{"formula": "TaMo3Se7Te", "sg": "Cm", "case": "neutral Se vacancy (site 3 of 7), 24-atom cell, from the pure elements", "xc": "rVV10", "remark": "doubtful: it relaxed to a cell whose proportions differ from the given one's by over 8%", "defect formation energy [eV]": 2.80}
{"formula": "SrZn", "sg": "Pnma, No. 62", "xc": "DFT-r2SCAN", "electronic DOS in a window of about ±0.2 eV centered on the Fermi energy [states/eV per atom]": 0.805}
{"formula": "PtS", "sg": "P42/m, No. 84", "case": "calcium replacing platinum (Ca(Pt)) (site 3 of 3), x_Ca = 6.25%", "xc": "DFT-r2SCAN", "computed widest band gap in the vicinity of the Fermi level [eV]": 0.561, "computed HOMO-LUMO energy gap ΔEHL [eV]": 0.561, "expt.": "undoped PtS (P42/mmc): band gap = 1.4 eV (powder, diffuse reflectance)"}
{"formula": "Hf10VSnSb4", "sg": "C2, No. 5", "case": "bismuth replacing antimony (Bi(Sb)), 1 of 8 replaced", "xc": "optB86b-vdW", "electronic DOS in a window of about ±0.4 eV centered on the Fermi energy [states/eV per atom]": 0.820}
{"formula": "Sr2AgGeSi2", "sg": "Fmmm", "case": "Al substituting for Si, 1 in 8", "xc": "PET-OMAD-S (machine-learned potential)", "ΔE_sub [eV]": 0.43}
{"formula": "La2CuAl6Si4", "sg": "R-3m, No. 166", "xc": "DFT-PBEsol", "electronic DOS in a window of about ±0.4 eV centered on the Fermi energy [states/eV per atom]": 0.304}
{"formula": "Hf3Sn2S5Se5", "sg": "P3m1, No. 156", "case": "neutral antisite sulfur on the tin sublattice (S(Sn)) (site 2 of 2), calculated in a cell of 45 atoms", "xc": "MS0", "computed widest band gap in the vicinity of the Fermi level [eV]": 0.723, "computed HOMO-LUMO energy gap ΔEHL [eV]": 0.723}
{"formula": "Ti3RhZn2", "sg": "P4mm, No. 99", "case": "(110) surface plane, 6.6 Å thick", "xc": "DFT-HSE06", "electronic DOS in a window of about ±0.2 eV centered on the Fermi energy [states/eV per atom]": 0.678}